Simulation summary

* D022 NbAl3 (I4/mmm), (100) surface, 7.6 Å film: vdW-DF-cx density of states within about 0.2 eV of the Fermi level 0.599 states/eV per atom
* InWO4 (P-3m1): hybrid DFT (HSE06) lattice constant a 5.894 Å, lattice constant c 7.572 Å, density 5.286 g/cm³, mean distance to the nearest neighbour 1.903 Å, mean distance from In to its 6 nearest neighbours 2.579 Å
* Ir2Y3Mg (110) (P4/mmm), 9.8 Å film: DFT (r2SCAN) work function 3.4 eV
* ZnSr2BaF8 (P2/m): DFT (r2SCAN) lattice constant a 4.239 Å, lattice constant b 7.946 Å, lattice constant c 5.619 Å
* ZnAgPS4 (100) (I-4), 8.5 Å film: DFT (r2SCAN) computed band gap 2.7 eV; vs experiment: bulk ZnAgPS4 (Pna21): band gap 2.76 eV (powder, optical gap)
* AlZrSr2O6 (Fm-3m), Sn on the Zr site, 1 in 4: hybrid DFT (HSE06) density of states within about 0.4 eV of the Fermi level 0.372 states/eV per atom
* RhRuTe4 (010) (P2_1/c), 12.8 Å film: DFT (r2SCAN) density of states within about 0.2 eV of the Fermi level 0.449 states/eV per atom
* barium fluorotitanate (BaTiF6) (R-3m), (11-20) facet, 3.7 Å film: hybrid DFT (HSE06) electron affinity 3.4 eV